Simulation summary

r2SCAN+rVV10 predicts that the Fe_Pt defect (14-fold site) in Ni4Pt3Ge4 (space group P3m1, #156) (1 out of 9) (remark: doubtful) has a ΔE_sub of 0.66 eV.
HSE06 hybrid DFT gives Be5MnTe6 (space group Cm, #8) a transverse wave speed cT in a polycrystalline solid of 2.589 km/s and a Debye temperature from elastic constants of 297.2 K.
r2SCAN meta-GGA gives Au2Ga5 (space group C2/c) a DOS within ~0.4 eV of EF of 0.254 states/eV per atom.
DFT-LDA gives the (010) facet of Co2La2Ge2N (space group C2/m, #12) (d_slab = 9.8 Å) a work function φ of 3.82 eV.
r2SCAN meta-GGA gives the (100) facet of Cu2PdHf2 (space group P4/mbm, #127) (d_slab = 13.6 Å) a specific surface energy of 2.01 J m⁻².
MEAM (force field) gives Cr (chromium) (space group Pm-3n, #223) a cell volume per atom of 12.5 Å^3/atom. As measured, Cr (Im-3m) has a volume of 11.99 Å³/atom (diffraction).
r2SCAN+rVV10 gives NiTiHf (space group Pnma, #62) a cell volume per atom of 16.3 Å^3/atom.
HSE12s+SOC predicts that the (110) facet of W3Nb (space group Fm-3m, #225) (d_slab = 6.7 Å) (remark: doubtful: it includes the strain energy of another functional's geometry) has a specific surface energy of 3.65 J m⁻².
PBEsol+SOC gives UCuC2 (space group P4/nmm) a net magnetization of 0.16 Bohr magnetons per atom.
MS-B86bl predicts that the (10-10) surface of Zr3Rh2AuAl3 (space group P-62m) (6.3 Å film) has a DOS within ~0.2 eV of EF of 0.812 states/eV per atom.
HSEsol predicts that the (110) facet of BaAs3 (space group P21/c, #14) (d_slab = 9.9 Å) (remark: doubtful: it includes the strain energy of another functional's geometry) has a specific surface energy of 0.47 J m⁻².
SevenNet-0 (machine-learned potential) gives Y3As2Bi (space group P-3m1) a bulk elastic modulus of 63 GPa.